Computed values

BaY4Ca (space group P4/mmm) by HSE06 → volume per atom 39 Å³ per atom
BaSeBr (space group Immm), -3% strain applied along the [010] axis by SevenNet-0 (machine-learned potential) → volume per atom 37 Å³ per atom
NbNi3 (space group Pmmn) by PBEsol → volume per atom 12 Å³ per atom; vs experiment: volume = 12.44 Å³/atom (diffraction)
ZrRhBi (space group F-43m) by BLYP → volume per atom 24 Å³ per atom
Pd2LiSn (space group Fm-3m) by r²SCAN → volume per atom 16 Å³ per atom; vs experiment: volume = 15.36 Å³/atom (diffraction)
A15 Ta3Au (space group Pm-3n) by PET-OMAD-S (machine-learned potential) → volume per atom 17 Å³ per atom; vs experiment: volume = 17.78 Å³/atom (diffraction)
TiSiO4 (space group F-43m), -1.5% (001) biaxial strain by WC → volume per atom 21 Å³ per atom
CuAu-ordered CuInS2, -1.5% (110) biaxial strain by PBEsol → volume per atom 21 Å³ per atom; vs experiment: unstrained CuInS2 (I-42d): volume = 21.04 Å³/atom (diffraction)